formula & space group & method & cell volume per atom [Å³/atom] & expt. \\
\hline
Ti6OsAs2 & P-62m & r2SCAN & 16.2 & - \\
KYbO2 & R-3m, No. 166 & r2SCAN & 15.4 & - \\
MoBrCl2 & Cmcm & r2SCAN+U+rVV10 & 27.1 & - \\
Hf2IrGe & P21/m, No. 11 & r2SCAN & 18.8 & - \\
Ca2OsH6 & Fm-3m & PBE & 10.6 & - \\
Na5Fe3O8 & P-1, No. 2 & r2SCAN+U & 10.9 & - \\
Ba3Al2O5Br2 & I4/mmm & r2SCAN0 & 17.9 & - \\
Ca2Cu2In & P4/mbm, No. 127 & r2SCAN & 22.3 & - \\
lanthanum oxybromide & P4/nmm, No. 129 & HSE06 & 23.6 & volume = 21.07 Å³/atom (diffraction) \\
GdW3C4 & R3m, No. 160 & r2SCAN & 11.5 & - \\
Sr2NiMnO6 & P-3m1, No. 164 & r2SCAN & 12.1 & - \\
Ba2CdSb2 & Ibam, No. 72 & r2SCAN+rVV10 & 37.6 & - \\
LiLaSiH & P4/nmm, No. 129 & r2SCAN & 17.6 & - \\
Au2O3 & Fdd2 & HSE06 & 13.3 & volume = 12.95 Å³/atom (diffraction) \\
Ir4ZnB3 & Pmmm, No. 47 & PBE & 11.7 & volume = 11.44 Å³/atom (diffraction) \\
LiBC2O6 & C2221, No. 20 & r2SCAN & 10.6 & - \\